trigonal Ti2Si3C5 (P3m1), under uniaxial strain of +1% in the [0001] direction, other dimensions fixed | DFT (PBEsol) (remark: doubtful) | m_e*: 0.94 m₀
orthorhombic Mo2WN3 (Cmc21) | r2SCAN meta-GGA | a-axis lattice constant: 2.844 Å | cell length b: 14.81 Å | c: 5.720 Å | D_calc: 11.51 g/cm^3 | average nearest-neighbor distance ⟨d_NN⟩: 2.166 Å | minimum first-shell distance around N: 2.152 Å
GdAg2TlS3 (Pnma) | PBE+U | net magnetization: 1.00 μB/atom
SnPb3SSe2Te (Pmm2) | HSE06 hybrid DFT (remark: doubtful: the step to a band edge, which was taken from another method's bands, may not hold here) | computed band gap: 0.00 eV
epsilon-FeSi (P213) | HSE06 hybrid DFT (remark: doubtful: the step to a band edge, which was taken from another method's bands, may not hold here) | computed band gap: 1.41 eV [experimental value: band gap = 0.07 eV (cubic B20, single crystal, infrared reflectivity)]
La2YLuO6 (P3m1), +1.5% uniaxial strain along [11-20] | revPBE (remark: doubtful) | hole effective mass (harmonic mean over directions): 3.362 m₀
tetragonal PbSnNa2I6 (P4/mmm) | DFT (PBEsol) (remark: without LO-TO splitting) | ω_max(Γ): 125 cm-1
GeBi3SbS7 (P3m1) | optB88-vdW | computed band gap: 0.58 eV